Simulation summary

rutile TiO2 in P42/mnm, no. 136, Ge substitutional on O (Ge_O), 1 out of 32 by r2SCAN+D3(BJ)-ATM → total spin moment per cell 4 Bohr magnetons, largest local magnetic moment (spin contribution) 0.378 Bohr magnetons
Sc5Al3N8 in P-4, C substituting for N (next to 2 Al and 2 Sc), 1 in 16 by r2SCAN meta-GGA → total spin moment per cell 1 Bohr magnetons, largest local magnetic moment (spin contribution) 0.513 Bohr magnetons
CdInAsS in R3m, (11-20) surface, 6.3 Å film by HSE06 hybrid DFT → average nearest-neighbour interatomic distance 2.533 Å, slab thickness between the outermost nuclei 4.867 Å, shortest interatomic distance 2.459 Å
Sc5AgSe8 in F-43m, no. 216 by HSE06 hybrid DFT → volume per atom 25.4 Å³ per atom
LiSc2NbO6 in R3, no. 146 by DD-PBE0 → calculated maximum gap around the Fermi energy 6.160 eV, calculated HOMO-LUMO gap 6.160 eV
In3S4 in P-1, no. 2, neutral B interstitial defect (B_i), 35-atom host supercell by r2SCAN meta-GGA → average DOS within approximately ±0.4 eV of the Fermi level 0.139 states/eV per atom
ZrTiCo2Ni12 in I4/mmm by DFT (PBEsol) → volume per atom 11.2 Å³ per atom
wolframite-type MgMoO4, Si substitutional on Mg (Si_Mg), 12.5% Si-doped by DD-r2SCANH (remark: doubtful) → calculated maximum gap around the Fermi energy 2.418 eV; vs experiment: undoped MgMoO4 (C2/m): band gap = 4.97 eV (single crystal, optical absorption edge)
MnNiSn in F-43m, no. 216, Co substitutional on Ni (Co_Ni), 1 out of 8 by r2SCAN meta-GGA → average DOS within approximately ±0.4 eV of the Fermi level 0.622 states/eV per atom, spin polarization near the Fermi level -15.92 %, total spin moment per cell 29.59 Bohr magnetons, largest local magnetic moment (spin contribution) 3.782 Bohr magnetons
Y2PtGa2(010) surface in C2/m, no. 12, d_slab = 4.3 Å by HSE06 hybrid DFT → work function 3.49 eV
rock-salt BaO in Fm-3m by B1WC → calculated maximum gap around the Fermi energy 3.130 eV, calculated HOMO-LUMO gap 3.130 eV; vs experiment: band gap = 3.8 eV (cubic, 300 K)
CoCuSnBi in P3m1, no. 156 by r2SCAN+rVV10 → volume per atom 18.4 Å³ per atom
Ga3Al2N2As3 in Cm, neutral Ga vacancy (site 3 of 3), 40-atom cell, from the pure elements by DFT (PBEsol) → formation enthalpy 1.95 eV
ordered PbS0.4Se0.6(010) surface in Immm, no. 71, d_slab = 12.1 Å by HSE06 hybrid DFT → surface energy per unit area 0.13 J/m²
Sc2C in P-3m1, no. 164, Ca substitutional on Sc (Ca_Sc), 1 out of 18 by rSCAN → average DOS within approximately ±0.4 eV of the Fermi level 0.724 states/eV per atom
Y3Ru2Ni in P4/mmm, no. 123 by DFT-LDA → average DOS within approximately ±0.2 eV of the Fermi level 0.393 states/eV per atom
BaRh6Si4 in P-6m2, Sn substituting for Si (9-fold site), 12.5% Sn by r2SCAN meta-GGA → average DOS within approximately ±0.4 eV of the Fermi level 0.340 states/eV per atom
LaPt2SnP in P4/nmm, no. 129 by r2SCAN meta-GGA → volume per atom 20.5 Å³ per atom
ordered PbS0.4Se0.2Te0.4 in Imm2, no. 44, Br substitutional on S (Br_S) (site 1 of 2), 10% Br-doped by HSE06 hybrid DFT → calculated HOMO-LUMO gap 0.000 eV
ordered ScTe0.5S0.5(11-20) surface in R3m, no. 160, d_slab = 5.6 Å by r2SCAN meta-GGA → surface energy per unit area 0.92 J/m²
Mn3Ga4 in R-3m, (10-11) surface, 10.6 Å film by r2SCAN+rVV10 → work function 4.29 eV
D022 VPt3 in I4/mmm, (100) surface, 5.8 Å film by DFT-LDA → net magnetization 0.30 μB per atom
pyroxene CaZnGe2O6(001) surface, d_slab = 5.2 Å by r2SCAN meta-GGA → surface energy per unit area 1.00 J/m²
CuGaCr4S8 in F-43m, no. 216, neutral Cu on the S site (Cu_S) (next to 3 Cr and 1 Cu), supercell size: 28 atoms, reference: pure elements by r2SCAN meta-GGA (remark: not the ground state) → formation enthalpy 3.93 eV
MgAu5Bi in P4/mmm, no. 123, neutral Au interstitial (Au_i), supercell size: 28 atoms, reference: pure elements by PET-MAD-S 1.6 (machine-learned potential) → formation enthalpy -0.14 eV
VMo2 in I4/mmm, (001) surface, 18.4 Å film by HISS → calculated electronic band gap 0.00 eV
Ba2PtAs2 in C2/m, (010) surface, 6.4 Å film by vdW-DF3-opt1 (remark: doubtful: it includes the strain energy of another functional's geometry) → surface energy per unit area 0.87 J/m²
Ba5NbN4F2 in Amm2, O substituting for N (4-fold site), 1 in 16 by HSE06 hybrid DFT → substitution energy E_sub -3.01 eV
Cu2CdGeS3Se in Cm, no. 8 by r2SCAN+rVV10 → m_e* 0.11 m₀
delafossite CuInO2 in R-3m, Ir substituting for Cu, 1 in 13 by r2SCAN meta-GGA → total spin moment per cell 2 Bohr magnetons
RhPt2Cu5 in I4/mmm, no. 139, neutral Cu on the Pt site (Cu_Pt), supercell size: 32 atoms, reference: pure elements by GAM (remark: doubtful: it includes the strain energy of another functional's geometry) → formation enthalpy 0.01 eV
LaFe5Al7 in C2, no. 5, Co substitutional on Fe (Co_Fe) (next to 7 Al and 3 Fe), 1 out of 10 by HSE06 hybrid DFT → average DOS within approximately ±0.4 eV of the Fermi level 0.293 states/eV per atom, spin polarization near the Fermi level -25.52 %, total spin moment per cell 24.35 Bohr magnetons, largest local magnetic moment (spin contribution) 3.022 Bohr magnetons